Cu2ZnGa2Te5 (C2)
functional: DFT-HSE06
theoretical E_g^dir: 1.36 eV

antifluorite Mg2Ge (Fm-3m)
functional: DFT-HSE06
theoretical E_g^dir: 1.80 eV
experiment: smallest direct gap 1.64 eV (antifluorite, E0 transition at k = 0, tentative assignment, electroreflectance)

tetragonal PbMgCa (P4/nmm, tetragonal), temperature: 300, doping: 20
functional: DFT-PBE
electron m*_cond at n = 10²⁰ cm⁻³ and 300 K: 0.63 m₀
Fermi surface complexity factor at room temperature for an electron concentration of 10²⁰ cm⁻³: 2.7
transport effective mass of holes for p = 10²⁰ cm⁻³ at room temperature: 0.54 m₀
Fermi surface complexity factor at room temperature for a hole concentration of 10²⁰ cm⁻³: 1.7
two-signed S(300 K): 4 μV/K

orthorhombic ScYP (Pnma, orthorhombic), wavelength: 633, thickness: 10
functional: DFT-PBEsol
b* (yellowness/blueness): -5
C*_ab: 5
solar absorptance of a flat surface: 53 %
visible light transmittance of a film 10 nm thick: 38 %
width of the photon-energy interval showing hyperbolic behaviour: 0.00 eV
reflectance difference between polarizations at 633 nm: 2 points

trigonal BiIn5Pt3 (P3m1, trigonal)
functional: r2SCAN+rVV10
width of the photon-energy interval showing hyperbolic behaviour: 0.00 eV
C*_ab: 7
lightness L*: 80
redness (a*): 7
b* (yellowness/blueness): 2
minimum principal-axis plasma energy ħω_p,min: 4.73 eV

K2WSe4 (Pnma)
functional: DFT-HSE06
magnetic moment per atom: 0.0 Bohr magnetons per atom

trigonal Zr2N2S (P-3m1, trigonal), gap: own, wavelength: 589, thickness: 500
functional: DFT-r2SCAN
theoretical absorption onset relative to the band gap: 1.40 eV
theoretical Kane energy E_P of the lowest direct interband transition: 0.01 eV
optical constant n at 589 nm: 3.25
birefringence Δn at 589 nm: 0.108

monoclinic NaAsTe2 (P21, monoclinic), gap: HSE06, wavelength: 1550, thickness: 500
functional: an independent-particle absorption spectrum with spin-orbit coupling (r2SCAN, with HSE06's shift)
theoretical energy of the absorption threshold above the fundamental gap, including spin–orbit interaction: 0.20 eV
refractive index n at 1550 nm (with SOC): 3.67
Δn (1550 nm, with SOC): 0.467

rock-salt MgSe (Fm-3m, cubic)
functional: DFT-r2SCAN
magnetic moment per atom: 0.0 Bohr magnetons per atom

trigonal UTm2O6 (P321, trigonal), temperature: 300
functional: Boltzmann equation in PET-OMat, on a structure that the potential relaxed and DFT didn't
directionally averaged lattice contribution to the thermal conductivity at room temperature (MLFF + BTE): 3.64 W/m·K
lattice thermal conductivity (LTC) along the highest-LTC direction, MLFF-based BTE, 300 K: 3.94 W/m·K
lattice thermal conductivity along the least conductive direction at room temperature (BTE, machine-learned potential): 3.48 W/m·K
highest-to-lowest directional ratio of lattice thermal conductivity κ_l at room temperature obtained by solving the BTE with a machine learning potential (MLP): 1.13
average lattice thermal conductivity without isotope scattering at room temperature from the Boltzmann transport equation with a machine-learned interatomic potential: 3.66 W/m·K
average phonon broadening relative to mode frequency at room temperature from the BTE with a machine-learning force field: 2.0 %

rhombohedral Li3Ge (R3m, rhombohedral)
functional: DFT-r2SCAN
theoretical band gap E_g: 0.0 eV

hexagonal TaSi2
functional: r2SCAN+rVV10, from the optical spectrum
Drude plasma frequency: 3.66 eV
experiment: plasma energy 2.6 eV (Drude fit to optical constants)

hexagonal PdCs2 (P63/mmc, hexagonal)
functional: DFT-r2SCAN
magnetic moment per atom: 0.0 Bohr magnetons per atom

hexagonal RhSc6Te2 (P-62m, hexagonal)
functional: r2SCAN+rVV10
solar absorptance of a flat surface: 47 %
plasmonic quality factor −ε_1/ε_2 at 633 nm: 0.16
power reflection coefficient at 633 nm: 52 %
visible light transmittance of a film 200 nm thick: 0.0 %
reflectance difference between polarizations at 633 nm: 6 points

tetragonal ZnLiCsSe2 (I-4m2, tetragonal)
functional: r2SCAN+rVV10
static dielectric constant κ: 9

LuN6 (P63/m)
functional: r2SCAN, for the best-conducting or the mean polarisation
remark: above a zero of ε1 at 0.42 eV that is too damped to count
energy ħω_pl of the lowest plasma resonance (highest-conductivity or mean polarisation): 1.75 eV

MoO3-II (P21/m)
functional: r2SCAN+D4
magnetic moment per atom: 0.0 Bohr magnetons per atom

cubic Mg2P (Fm-3m, cubic)
functional: DFT-PBEsol
mass per unit volume: 2.19 g cm⁻³
density of states at the Fermi level: 0.68 per eV per atom

triclinic Sn2NaKO3 (P1, triclinic)
functional: DFT-PBEsol
magnetic moment per atom: 0.0 Bohr magnetons per atom

cubic Al3Pt2Ti (Pn-3m, cubic)
functional: DFT-r2SCAN
formation energy: -0.9 eV atom⁻¹

orthorhombic Al2Ba3Ge2 (Immm, orthorhombic)
functional: DFT-r2SCAN
mean atomic volume: 32 Å³/atom

trigonal HfSeS (P3m1, trigonal)
functional: rev-vdW-DF2
formation energy: -1.5 eV atom⁻¹

rhombohedral PdY5Te4 (R-3m, rhombohedral)
functional: DFT-r2SCAN
width of the photon-energy interval showing hyperbolic behaviour: 0.00 eV
C*_ab: 17
lightness L*: 52
redness (a*): 17
b* (yellowness/blueness): -3
minimum principal-axis plasma energy ħω_p,min: 2.14 eV

orthorhombic Pb2OF2 (Cmme, orthorhombic)
functional: DFT-r2SCAN
mass per unit volume: 7.89 g cm⁻³
cohesive energy E_c: 4.04 eV atom⁻¹
experiment: Pb2OF2 (P42/nmc): density 8.16 g/cm³ (single crystal, measured density)